Simulation summary

According to PBEsol, cubic vanadium(III) nitride (remark: without LO-TO splitting) has a top zone-centre optical mode of 391 cm^-1.

According to PBEsol, NdNiPdAl3 in P63/mmc (-1.5% biaxial strain in the (0001) plane) (remark: doubtful) has a density of electronic states g(E) within roughly 0.4 eV on either side of the Fermi level of 1.685 states/eV per atom, an electron spin polarization in an energy window around E_F of 66.34 % and a strain energy of 27.11 meV atom⁻¹.

According to PET-OMAD-S (machine-learned potential), cubic WRuAgAl in F-43m, #216 has an elastic constant C11 of 203.3 GPa, an elastic constant C12 of 212.9 GPa and an elastic constant C44 of 46.04 GPa.

According to PBEsol, trigonal CoPt3Al6 in P3m1, #156 (biaxial ε_∥ = +2.4%, (0001) plane) has a mean atomic volume of 15.7 Å^3/atom.

At the PBEsol level, rhombohedral SnGe6Si in R3m, #160 shows a lattice parameter along the a axis of 4.073 Å, a cell parameter along the c axis of 39.88 Å, a ρ of 5.066 g/cc, a mean distance to the closest neighbouring atom of 2.456 Å, a shortest Sn nearest-neighbour distance of 2.536 Å and a distance from Sn to its farthest first-shell neighbor of 2.642 Å.

At the PET-OMAD-S (machine-learned potential) level, a 2D slab of W2S3Se (isotropic in-plane strain of +1%) shows a strain energy of 3.116 meV atom⁻¹ and an average in-plane stress σ_2D (+ tensile, − compressive) of 1.683 N/m.

According to PBE, orthorhombic Ni2Ag3Cu2Ga in Pmmm, #47 (biaxial ε_∥ = -1%, (001) plane) has a mean atomic volume of 14.1 Å^3/atom.

At the LDA level, VGeSi in F222 (+0.8% biaxial strain in the (010) plane) shows a density of electronic states g(E) within roughly 0.2 eV on either side of the Fermi level of 0.627 states/eV per atom, a strain energy of 2.320 meV atom⁻¹ and a mean in-plane stress (negative in compression) of 3.420 GPa.

At the PBE+D3 level, rhombohedral dibismuth triselenide in R-3m, #166 (remark: without LO-TO splitting) shows a top zone-centre optical mode of 178 cm^-1. When it is measured, the highest zone-centre phonon is 173 cm⁻¹ (Raman).

According to LDA, orthorhombic SnSi2CGe2 in Imm2, #44 has a lattice parameter along the a axis of 3.766 Å, a b-axis length of 11.13 Å, a cell parameter along the c axis of 5.324 Å, a ρ of 4.943 g/cc, a mean distance to the closest neighbouring atom of 2.101 Å and a shortest C nearest-neighbour distance of 1.875 Å.

According to r²SCAN, γ-titanium monohydride in P4_2/mmc, #131 (+2.4% (001) biaxial strain, out-of-plane dimension fixed) has a mean distance to the closest neighbouring atom of 1.893 Å, a shortest Ti nearest-neighbour distance of 1.893 Å and a distance from Ti to its farthest first-shell neighbor of 1.893 Å.

According to r2SCAN+SOC, hexagonal AuC6 in P6/mmm, #191 (under 6 GPa) has a calculated bandgap of 0.00 eV.

According to PBE, AgCdVO4 in Pnma (-3.6% uniaxial strain along [001], other dimensions held) has a harmonic mean of the directional hole effective masses of 1.831 m₀, a strain energy of 8.065 meV atom⁻¹ and a uniaxial stress (tension positive) of -4.896 GPa.

According to rSCAN, a 2D slab of indium(II) sulfide has a harmonic mean of the directional hole effective masses of 0.540 m₀.

At the LDA level, L12 NbCo3 in Pm-3m (at 7.5 GPa) shows a density of electronic states g(E) within roughly 0.2 eV on either side of the Fermi level of 0.967 states/eV per atom, a mean carrier speed at the Fermi energy of 2.779 10⁵ m/s, a Hill-averaged shear modulus G_H of 160.3 GPa, a Hill Young's modulus E_H of 411.3 GPa, an elastic constant C11 of 468.9 GPa and an elastic constant C12 of 238.4 GPa.

At the PBE level, NbMnFe4 in P-6m2 shows a density of electronic states g(E) within roughly 0.4 eV on either side of the Fermi level of 1.043 states/eV per atom, an electron spin polarization in an energy window around E_F of 2.48 % and a highest spin moment of any atom of 3.247 μB.

At the optB88-vdW level, orthorhombic TaW2Si6 in C222, #21 (remark: doubtful: it includes the strain energy of another functional's geometry) shows an enthalpy of formation of -0.19 eV per atom.

According to vdW-DF-cx, trigonal CdSn2SSe2 in P3m1, #156 has a Hill-averaged shear modulus G_H of 26.80 GPa, a Hill Young's modulus E_H of 70.26 GPa, an elastic constant C11 of 96.69 GPa, an elastic constant C12 of 42.67 GPa, an elastic constant C13 of 49.26 GPa and an elastic constant C33 of 82.27 GPa.

At the PBE level, β-disodium disulfide (biaxial ε_∥ = -0.5%, (0001) plane) shows a strain energy of 0.249 meV atom⁻¹ and a mean in-plane stress (negative in compression) of -0.362 GPa.

According to PBEsol, C15 ScAl2 in Fd-3m, #227 (biaxial ε_∥ = +1.5%, (001) plane) (remark: without LO-TO splitting) has a top zone-centre optical mode of 457 cm^-1.

According to PBE, tetragonal GeSc2Se2Te2 in I-4m2, #119 (under uniaxial strain of +2.25% in the [100] direction, other dimensions fixed) (remark: doubtful: the gap is so narrow that the bands may be inverted) has a harmonic mean of the directional hole effective masses of 0.435 m₀.

At the PBE level, purple plague (gold dialuminide) (under 8 GPa) shows a calculated bandgap of 0.00 eV. When AuAl2 (Fm-3m) at ambient pressure is measured, the band gap is 0 eV (a metal, no gap).

At the PBEsol level, monoclinic Ge4Si3C in Cm, #8 (biaxial ε_∥ = -2.4%, (001) plane) shows a calculated bandgap of 0.00 eV.

According to PBE, trigonal MgCdS2 in P3m1, #156 has a softest optical mode frequency at q = 0 (negative if unstable) of 64.77 cm^-1, an average ε_∞ of 4.896 and a directionally averaged long-wavelength refractive index of 2.213.

According to PET-OMat-S (machine-learned potential), monoclinic CrWMoO9 in P2/m, #10 has a mean atomic volume of 14.9 Å^3/atom.

At the PBE level, rhombohedral In4NP2As in R3m, #160 shows a mean atomic volume of 25.0 Å^3/atom.

At the PBE+D3(BJ) level, InGaS2 in P-6m2 shows an enthalpy of formation of -0.64 eV per atom.

At the vdW-DF-cx level, cubic BaCaTi2O6 in Fm-3m, #225 (biaxial ε_∥ = +1.5%, (111) plane) (remark: doubtful: the result may have an error that comes from the set-up or the analysis) shows a CBM effective mass of 0.58 m₀.

According to GFN1-xTB (tight binding), trigonal Bi5AsSe3Te3 in P3m1, #156 (remark: without LO-TO splitting) has a top zone-centre optical mode of 218 cm^-1.

According to r²SCAN, Pb3Sn2Se5 in C2/m has a mean atomic volume of 28.6 Å^3/atom.

At the PBE0@PBE level, tetragonal Sr2ZrSnO6 in P4/mmm, #123 (under 3 GPa) shows a calculated bandgap of 4.96 eV.

At the PBEsol level, monoclinic PtPd2NiSi4 in Pm, #6 shows a shortest Pt nearest-neighbour distance of 2.358 Å and a distance from Pt to its farthest first-shell neighbor of 2.840 Å.